compound, space group, case, functional, result, lab value
Bi₂Sn₃Sb₆, R3m, at 1 GPa, PBEsol, mean atomic volume 29 Å^3/atom, -
PbS, Cmcm, at 2 GPa, r²SCAN+rVV10, lattice constant a 4.079 Å; unit-cell parameter b 11.46 Å; lattice parameter c 4.235 Å; crystallographic density Dx 8.026 g cm⁻³; average nearest-neighbor distance 2.678 Å; d_min(Pb–first shell) 2.678 Å, PbS (Fm-3m) at ambient pressure: density = 7.597 g/cm³
HgZnSSe, P2/m, -, PET-OMat-S (machine-learned potential), "GH 26.62 GPa; Hill Young's modulus EH 70.00 GPa; Poisson's ratio νH in the Hill approximation 0.315; polycrystalline longitudinal sound velocity 3.617 km/s; speed of sound (shear waves, polycrystal) 1.881 km/s; θD from the mean sound velocity 227.9 K", -
orthorhombic tridymite (silicon(IV) oxide), C222₁, -, HSE06, computed VBM–CBM gap 7.4 eV, "SiO2 (quartz, P3121): band gap = 9.0 eV (approximate)"
vanadium disilicide, I4/mmm, -, r2SCAN, mean density of states in a window of roughly ±0.2 eV centred on EF 0.378 states/eV per atom; mean Fermi velocity ⟨vF⟩ 5.409 10⁵ m/s; GH 138.7 GPa; Hill Young's modulus EH 333.2 GPa; elastic tensor component C11 258.2 GPa; elastic tensor component C12 176.6 GPa, "VSi2 (P6222): shear modulus = 147.9 GPa (single crystal, Hill average of measured single-crystal elastic constants), Young's modulus = 342.6 GPa (single crystal, Hill average of measured single-crystal elastic constants)"
BaSr₂Ti₃O₉, P4/mmm, ε_biax = +3% in the (100) plane, rigid-ion Morse (force field), mean atomic volume 13 Å^3/atom, -
Ni₅PdSi₃, Amm2, -, r2SCAN, lattice constant a 2.882 Å; unit-cell parameter b 11.05 Å; lattice parameter c 6.441 Å; crystallographic density Dx 7.842 g cm⁻³; average nearest-neighbor distance 2.307 Å, -
V₅Ru₃, P4/mmm, ε_biax = +1.5% in the (001) plane, PET-OMat-S (machine-learned potential), mean atomic volume 14 Å^3/atom, -
carbon ditelluride, Cmce, -, rVV10, mean atomic volume 33 Å^3/atom, -
V₆RuCo, Pm3̄, uniaxially strained by +0.5% along [001], PBEsol, mean atomic volume 13 Å^3/atom, -
Ti2TaNbCo4Al4, Cm, -1.5% biaxial strain in the (001) plane, optB88-vdW, mean density of states in a window of roughly ±0.4 eV centred on EF 0.632 states/eV per atom, -
UB₂C, R3̄m, -, HSE06, mean density of states in a window of roughly ±0.4 eV centred on EF 0.201 states/eV per atom; spin polarization near EF 19.18 %; largest single-site spin moment (m_max) 1.787 μB, -